Calculated properties

Boltzmann equation in r²SCAN+U predicts that MgMnO2 [R-3m] (temperature: 300, grain: 20) has a mean relative phonon linewidth at 300 K (BTE, r2SCAN+U) of 2.31 % and a proportion of κ_lat due to intermode phonon tunnelling at 300 K (Boltzmann transport, r²SCAN+U) of 2.80 %.
r²SCAN predicts that Sc5GeTe4 [I4/m, No. 87] has a rigidity modulus of 38 GPa and an elastic modulus of 95 GPa.
r²SCAN gives Cu3ZnGa3 [P4mm] a net magnetization of 0.0 μB per atom.
r²SCAN predicts that Mg2Si2As3P [C2] has a net magnetization of 0.0 μB per atom.
r²SCAN gives Co2AlSi2 [P3m1] a net magnetization of 0.0 μB per atom.
GGA-PBEsol predicts that NiTeSe [Pnma, No. 62] has a rigidity modulus of 44 GPa and an elastic modulus of 113 GPa.
r²SCAN+rVV10 predicts that CdTlKSe3 [Cc, No. 9] (temperature: 300) has a lattice thermal conductivity along the most conductive direction at 300 K (BTE, r2SCAN) of 0.63 W/m-K, a Tr(κL)/3 of the isotopically pure material at 300 K (BTE, r2SCAN functional) of 0.51 W/m-K, a Γ_4ph/Γ_total of heat-carrying phonons at 300 K (r2SCAN, BTE) of 15.9 %, a phonon mean free path at 50% cumulative lattice thermal conductivity at 300 K (BTE, r2SCAN) of 22.3 nm, an aa component of the lattice thermal conductivity tensor at 300 K (BTE with r2SCAN force constants) of 0.62 W/m-K and a r2SCAN lattice thermal conductivity κL in the b direction at 300 K from the phonon Boltzmann equation of 0.63 W/m-K.
r²SCAN+rVV10 gives BaSb2B2O7 [R32] a bulk elastic modulus of 85 GPa.
r²SCAN predicts that RuP4 [C2/c, No. 15] has a formation energy from the elements of -0.5 eV/atom.
r²SCAN predicts that the AlCoFe4Si4 (10-17) surface [R3m, No. 160] has a surface energy σ of 2.0 J m-2.
r²SCAN gives the Sc2S3 (001) surface [Fddd, No. 70] a surface energy σ of 0.6 J m-2.
r²SCAN+rVV10 predicts that HgNbHS2 [P-6m2] has an atomic volume of 18 A^3/atom.
r²SCAN+rVV10 predicts that In2MgSiP4 [I-42m, No. 121] has a D_calc of 3.66 g/cm^3 and an atomization energy per atom of 3.69 eV/atom.
HSE predicts that PdCdLa2O6 [P21/c, No. 14] has a computed smallest direct band-gap energy Eg,dir of 3.03 eV, a computed band gap including spin-orbit coupling of 2.99 eV, a D_calc of 7.32 g/cm^3 and a decomposition energy ΔEd (compound minus competing phases) of -2 meV/atom.
ensemble Monte Carlo (on r²SCAN's valleys corrected by HSE06) predicts that Cd5Li2SiTe8 [I-4m2, No. 119] (bands: hse06, direction: fastest, kelvin: 300, field: 100, length: 50) has a peak drift velocity vp of electrons of 0.84 10⁷ cm/s, a field strength at which the electron drift velocity rises to 90% of its maximum of 31 kV/cm, a (v_peak − vd(2E_peak))/v_peak for electrons of 16 %, an electron drift velocity at 100 kV/cm of 0.69 10⁷ cm/s, an average electron energy at 100 kV/cm of 0.320 eV and an average electron velocity over the first 50 nm at 100 kV/cm of 1.18 10⁷ cm/s.
r²SCAN gives Y14N9S5 [R-3m] an optical transmission window width above the lowest-energy plasmon of 0.00 eV, a photon-energy span of the hyperbolic band of 0.50 eV, a C* of 31, a color coordinate L* of 43, a CIELAB red–green component of 31 and a b* of 3.
r²SCAN predicts that Au3Ag2Cu [P4/mmm, No. 123] has a D_calc of 14.67 g/cm^3, a decomposition energy ΔEd (compound minus competing phases) of -1 meV/atom, an atomization energy per atom of 3.37 eV/atom and a density of states at the Fermi level of 0.27 per eV per atom.
r²SCAN gives AuCu2PSe4 [I-42m, No. 121] an atomic volume of 22 A^3/atom.
r²SCAN predicts that V2Ni2TeSeBr4 [P3m1, No. 156] has an atomic volume of 25 A^3/atom.
r²SCAN+U predicts that VFe2F6 [P42/mnm, No. 136] (temperature: 300, grain: 50) has a r2SCAN+U BTE 4ph share of heat-carrying phonon scattering at T = 300 K of 12.1 %, a Λ50 (r2SCAN+U phonon BTE, 300 K) of 22.5 nm and a ratio of polycrystalline (50 nm grains) to single-crystal lattice thermal conductivity at 300 K in r2SCAN+U of 64 %.
GGA-PBEsol gives TaTiO4 [Cmm2, No. 35] a D_calc of 7.30 g/cm^3, a decomposition energy ΔEd (compound minus competing phases) of 12 meV/atom and a density of states at the Fermi level of 0.31 per eV per atom.
HSE gives Ti3PbO7 [Cm, No. 8] a computed energy band gap of 3.3 eV.
r²SCAN+rVV10 gives Zn2CdI6 [Fdd2, No. 43] a formation energy from the elements of -0.7 eV/atom.
r²SCAN gives the Au8Si3 (101) surface [Ibam, No. 72] (remark: perhaps lowered by a distortion) a surface energy σ of 0.3 J m-2.
HSE gives Sb4B2O9 [P21, No. 4] a formation energy from the elements of -1.7 eV/atom.
r²SCAN gives Ga3InN4 [Cmc21, No. 36] an aa component of the lattice thermal conductivity tensor at 300 K (BTE with r2SCAN force constants) of 73.09 W/m-K, a r2SCAN lattice thermal conductivity κL in the b direction at 300 K from the phonon Boltzmann equation of 64.29 W/m-K, a c-axis κ_lat at 300 K from first-principles Boltzmann transport (r²SCAN) of 74.03 W/m-K, a phonon mean free path at 50% cumulative lattice thermal conductivity at 300 K (BTE, r2SCAN) of 392.4 nm, a Tr(κL)/3 of the isotopically pure material at 300 K (BTE, r2SCAN functional) of 76.87 W/m-K and a Γ_4ph/Γ_total of heat-carrying phonons at 300 K (r2SCAN, BTE) of 4.0 %. Measurements on In0.25Ga0.75N (alloy, P63mc) find a thermal conductivity of 2.8 W/(m K) (film, 608 nm, 295 K, time-domain thermoreflectance).
r²SCAN+U gives trirutile-type NiSb2O6 a maximum local magnetic moment of 1.71 Bohr magnetons, a μ_0M_s of 0.00 T and a ferromagnetic stabilization energy relative to the lowest competing magnetic order of -6 meV per magnetic atom. When NiSb2O6 (P42/mnm) is measured, the ordered moment is 1.6 μB (for Ni, 1.5 K, neutron powder diffraction).
GGA-PBEsol gives ScZr2 [P6/mmm] a bulk elastic modulus of 87 GPa.
r²SCAN gives pyrite-type MnSe2 [Pa-3, No. 205] a direction-averaged CLTE at 300 K (full QHA with r2SCAN) of 13.2 ppm/K and a fraction of the positive contribution to thermal expansion canceled by modes with negative Grüneisen parameters at 300 K (r2SCAN) of 0.00 %. Experimentally, MnSe2 (Pa-3) has a linear thermal expansion coefficient of 20 10⁻⁶/K (pyrite, 346 to 795 K, lattice constant vs temperature).
r²SCAN+rVV10 predicts that SeS [P4/nmm, No. 129] has a formation energy from the elements of 0.2 eV/atom.
HSE predicts that HfNb2O7 [C2/c] has an atomic volume of 12 A^3/atom.
r²SCAN gives AlNb3C2 [P63/mmc, No. 194] an rms Fermi velocity of 3.44 10⁵ m/s, an a-axis plasma energy ħω_p of 2.62 eV, an ωp,b of 2.62 eV and a plasma frequency for light polarized along c of 1.87 eV.